Q: What does r2SCAN+D3(BJ) give for Cd1 F2 I2 K2 in P4/mmm?
A: The hole mass (harmonic mean over directions) is 0.828 m_e.

Task: estimate the DFT-LDA result for Ba3 Hf2 O9 Zr1 in P4/mmm (-3% uniaxial deformation along [001]) (remark: doubtful).
Answer: hole mass (harmonic mean over directions) 1.186 m_e

Q: What does MACE-MPA-0 (machine-learned potential) give for W2CGe in P63/mmc?
A: The elastic constant C44 is 87.17 GPa, the Poisson's ratio (Hill average) is 0.339, the longitudinal speed of sound in a polycrystal is 4.824 km/s, the transverse speed of sound in a polycrystal is 2.382 km/s and the elastic Debye temperature is 338.7 K.

Task: estimate the revTPSS result for Ga1 In4 P2 Sb3 in R3m.
Answer: calculated band gap 0.0 eV

Task: estimate the DFT (PBEsol) result for Al2 Bi1 La1 O6 in P4$_2$/mcm (under an applied pressure of 12 GPa).
Answer: hole mass (harmonic mean over directions) 0.755 m_e

Q: What does PBE0@PBE give for MgZn2O3 in Cm?
A: The calculated smallest direct gap is 3.926 eV.
As measured, MgZn2O3 (alloy, P63mc) has a band gap of 3.99 eV (film, optical transmission).

Q: What does LAK give for HfZr2TiO8 in C222 (+2% biaxial strain in the (001) plane)?
A: The calculated band gap is 3.6 eV.

Q: What does DFT (PBE) give for cubic Laves phase ZrMo$_2$?
A: The calculated band gap is 0.0 eV.
Experimentally, ZrMo2 (Fd-3m) has a band gap of 0 eV (Laves, a metal, no gap).

Q: What does DFT-LDA give for S3 Se1 Ta1 W1 in P3m1 (remark: doubtful: it includes the strain energy of another functional's geometry)?
A: The energy of formation is -1.0 eV/atom.

Task: estimate the PET-OMat-S (machine-learned potential) result for TaZrN2 in P-6m2.
Answer: bulk modulus 265 GPa

Q: What does MACE-MPA-0 (machine-learned potential) give for Hf1 S6 Ti1 Zr1 in P3m1?
A: The lowest optical phonon at the zone centre (negative if imaginary) is 35.52 cm⁻¹.

Q: What does HSEsol give for beta-Sn$_3$N$_4$ (P63 before optimization)?
A: The calculated smallest direct gap is 1.296 eV.
As measured, Sn3N4 (γ, spinel, Fd-3m) has a band gap of 1.6 eV (direct, approximate).

Q: What does optB88-vdW give for Ga5BN4P2 in P3m1?
A: The calculated band gap is 0.0 eV.

Q: What does DFT-LDA give for Cd1 Mg5 Te6 in C2 (+2% uniaxial deformation along [010])?
A: The lattice constant a is 7.165 Å, the lattice constant b is 4.290 Å, the lattice constant c is 20.29 Å, the density is 5.329 g/cm³, the mean distance to the nearest neighbour is 2.859 Å and the shortest distance from Cd to its first shell of neighbours is 2.792 Å.

Q: What does DFT (PBE) give for Bi2 Ca1 Mn1 in P4/nmm?
A: The density of states within about 0.2 eV of the Fermi level is 0.306 states/eV per atom and the largest spin moment on one atom is 3.749 μB.
In the lab, Bi2 Ca1 Mn1 (P4/nmm) shows an ordered moment of 3.68 μB (single crystal, for Mn, 50 K, single-crystal neutron diffraction).

Task: estimate the r2SCAN meta-GGA result for O5 Ti3 in C2/m (remark: doubtful).
Answer: density of states within about 0.4 eV of the Fermi level 0.383 states/eV per atom